{"formula": "TaSi2", "sg": "Pnma", "case": "on the lattice of MoSi2", "lab value": "unstrained TaSi2 (P6422): band gap 0 eV (a metal, no gap)", "xc": "HSE", "calculated band gap E_g [eV]": 0.00}